First-principles data

IrOF4 (I4/m, No. 87) by r2SCAN+rVV10 => largest local moment 0.84 μ_B, saturation magnetization 0.00 T, energy of the lowest non-ferromagnetic order relative to the ferromagnetic state -110 meV per magnetic atom
GdO (Fm-3m, No. 225) by PBE => magnetization M 0.00 μB per atom
Be4SiN4 (Pmm2, No. 25) by r²SCAN => magnetization M 0.00 μB per atom
MgSiF6 (I4/m, No. 87) by HSE06 => computed band gap Eg 10.01 eV
K2Tl2Al3F13 (P21/c, No. 14) by r2SCAN+rVV10 => density 4.78 g/cm3, E_compound − E_competing phases 26 meV/atom, E_coh 4.85 eV per atom
ZnGeAs2 (P-4m2, No. 115) by r²SCAN => density 5.31 g/cm3, E_coh 2.97 eV per atom, electronic DOS g(EF) 0.02 per eV per atom; vs lab value: ZnGeAs2 (I-42d): density = 5.26 g/cm³ (298 K, pycnometry)
Cs7Tl5In2 (Cm, No. 8) by PBE => formation energy per atom -0.11 eV per atom
Sc3UZrS5 (R3m, No. 160) by r2SCAN+rVV10 => average voltage vs. Li down to 0.05 V 0.24 V, lithium storage capacity with a lower cutoff voltage of 0.05 V 429 mAh/g, volume change on Li uptake down to 0.05 V 88 %
CsVCl3 (Pm-3m, No. 221) by r2SCAN+rVV10 => density 3.80 g/cm3, E_compound − E_competing phases 63 meV/atom, E_coh 3.96 eV per atom
Cs2KRhF6 (Fm-3m) by PBEsol, Reuss's bound at 300 K => bulk modulus in the Reuss approximation at 300 K calculated with the PBEsol functional 33 GPa
Y2WO6 (Cm) by r²SCAN => volume per atom 11.9 Å³ per atom; vs lab value: Y2WO6 (P212121): volume = 13.01 Å³/atom (diffraction)
LiC (Immm, No. 71) by PBE => bulk modulus K 42 GPa; vs lab value: bulk modulus = 39 GPa (powder, synchrotron XRD in a diamond anvil cell)
K4V2O7 (C2, No. 5) by HSE06 => computed band gap Eg 5.13 eV
ZrSe2 (Pnnm, No. 58) by PBE => volume per atom 26.0 Å³ per atom
MnPdGa4 (P42/mmc, No. 131) by r²SCAN => volume per atom 16.3 Å³ per atom
beta-TiCl3 (P63/mcm, No. 193) by r2SCAN+U+rVV10 => volume per atom 24.5 Å³ per atom; vs lab value: volume = 24.77 Å³/atom (diffraction)
AgSbS2 (R3, No. 146) by HSE06 => computed band gap Eg 1.71 eV; vs lab value: AgSbS2 (phase not stated): band gap = 1.72 eV
Be2BPN4 (I-4, No. 82) by a learned potential, on a structure that the potential relaxed and DFT didn't => MLIP-relaxed volume (no DFT relaxation) 7.16 Å³ per atom, formation energy from a machine-learning potential on its own relaxed structure without DFT relaxation -1.184 eV per atom, ΔE_MLIP vs. competing phases (MLIP-relaxed, not DFT-relaxed) 13 meV/atom
Sr2CmTaO6 (P21, No. 4) by r²SCAN => largest local moment 6.37 μ_B, saturation magnetization 0.00 T, energy of the lowest non-ferromagnetic order relative to the ferromagnetic state -4 meV per magnetic atom
RbBeP (Pnma, No. 62) by HSE06 => computed minimum direct band gap 2.85 eV
V2SbO6 (P42/mnm, No. 136) by r²SCAN => density 5.60 g/cm3, E_coh 5.48 eV per atom, electronic DOS g(EF) 0.607 per eV per atom
Ga4SiS4 (I-4) by r²SCAN => shear modulus 32 GPa, Young's modulus 78 GPa
Cs2PtH4 (I4/mmm, No. 139) by HSE06 => computed minimum direct band gap 3.73 eV
CsEuCl3 (Pm-3m, No. 221) by r²SCAN => formation energy per atom -2.57 eV per atom